Simulation summary

Compound  Symmetry  System  Functional  Remark  Result  experimental value
tetragonal Ag1 Eu1 F1 Se1  P4/nmm  -  r2SCAN+SOC  -  net magnetic moment μ 1.7 μB/atom  -
trigonal Ga3 In3 N8 Y2  P3m1  -  DFT (r2SCAN)  -  atomic volume 15 Å³ per atom  -
A15 Mo₃Ge  -  -  DFT (LDA)  -  formation energy from the elements -0.2 eV/atom  formation enthalpy -21 kJ/mol, or -0.0544 eV/atom
hexagonal Cu1 P2 Sc6  P-62m  -  r2SCAN+D3(BJ)-ATM  -  DOS near EF (about ±0.2 eV) 0.618 states/eV per atom; spin polarization near the Fermi level 38.99 %; largest local magnetic moment (spin contribution) 0.643 μ_B  -
LaNi3Cu2  Cmmm  -  hybrid DFT (HSE06)  -  atomic volume 15 Å³ per atom  -
tetragonal Ag1 In5  P4/mmm  -  PET-OMAD-S (machine-learned potential)  -  modulus of rigidity (Hill average) 6.21 GPa; Young's modulus (Voigt–Reuss–Hill average) 17.83 GPa; elastic constant C11 57.71 GPa; elastic constant C12 36.80 GPa; elastic constant C13 42.34 GPa; elastic constant C33 54.13 GPa  -
tetragonal Ag1 Li1 O4 S1  I-4  -  DFT (r2SCAN)  -  effective mass of electrons 0.63 m₀  -
Lu2Si2O7  P21/c  -  SevenNet-0 (machine-learned potential)  -  bulk elastic modulus 140 GPa  -
orthorhombic Co1 P4 Ru3 Y2  C222  biaxial ε∥ = +1%, (001) plane  PBEsol+DMFT  -  largest long-lived d-shell local moment in the paramagnetic state 0.345 μ_B; max. instantaneous d moment 1.446 μ_B; quasiparticle mass enhancement 1/Z 1.319  -
AlN  R3m  -  r2SCAN+D3(BJ)  -  atomic volume 10 Å³ per atom  AlN (P63mc): volume 10.43 Å³/atom (diffraction)
tetragonal C1 Fe2  I4/mcm  fixed Fe₂B cell  DFT-PBEsol  without LO-TO splitting  maximum zone-center phonon frequency (no LO-TO splitting) 377 1/cm  -
SnSb2Te4  R-3m  -1.5% uniaxial strain along [1-100]  r2SCAN+rVV10  -  calculated smallest direct gap 0.382 eV  -
tetragonal Re5 V3  P4/mmm  -  DFT (r2SCAN)  -  bulk resistivity at room temperature 18 μΩ-cm  -
orthorhombic Ag1 Cu2 In1  Ama2  -  PET-MAD-S 1.6 (machine-learned potential)  -  atomic volume 15 Å³ per atom  -
orthorhombic Ge3 O8 Pb1  Cmmm  -  r2SCAN+rVV10  doubtful: it includes the strain energy of another functional's geometry  formation energy from the elements -1.6 eV/atom  -
rhombohedral Al3 Ge1 Sc2  R-3m  -  DFT-PBEsol  -  elastic constant C33 183.0 GPa; elastic constant C44 76.27 GPa; directionally averaged bare plasma frequency 3.043 eV; Drude ħω_p (c-axis component) 2.890 eV; orientationally averaged ρλ figure of merit 24.18 10⁻¹⁶ Ω m²; in-plane ρ0 × λ (⊥ c) 23.31 10⁻¹⁶ Ω m²  -
orthorhombic As3 In7 N3 Sb1  Imm2  -2.4% uniaxial deformation along [001], cell otherwise fixed  DFT (r2SCAN)  without LO-TO splitting  maximum zone-center phonon frequency (no LO-TO splitting) 506 1/cm  -
monoclinic Ga3 Si1 Y4  Cm  -  DFT-PBEsol  doubtful: it relaxed to a cell whose proportions differ from the given one's by over 8%  longitudinal wave speed cL in a polycrystal 5.252 km s⁻¹; transverse elastic wave velocity in the polycrystal 3.137 km s⁻¹; Debye temperature from elastic constants 365.5 K  -
rhombohedral N8 Si3 Zr3  R-3m  -  HISS+SOC  -  minimum optical phonon frequency ω_min at the Γ point (imaginary modes negative) 158.6 1/cm  -
orthorhombic Cu1 Rh1 Sc1 Si2  F222  -  DFT-PBEsol  -  atomic volume 15 Å³ per atom  -
tetragonal As1 Ca2 Na1 O1  P4/mmm  -  DFT (r2SCAN)  -  atomic volume 19 Å³ per atom  -
orthorhombic Ga1 Zr5  Cmmm  -  DFT (r2SCAN)  -  minimum optical phonon frequency ω_min at the Γ point (imaginary modes negative) 94.17 1/cm  -
triclinic Cl4 F2 Fr1 Ru1  P-1  -  DFT (r2SCAN)  not the ground state  formation energy from the elements -1.5 eV/atom  -
orthorhombic Pd1 Sb2  Pnnm  -  optB88-vdW  -  atomic volume 25 Å³ per atom  Pd1 Sb2 (Pa-3): volume 22.45 Å³/atom (diffraction)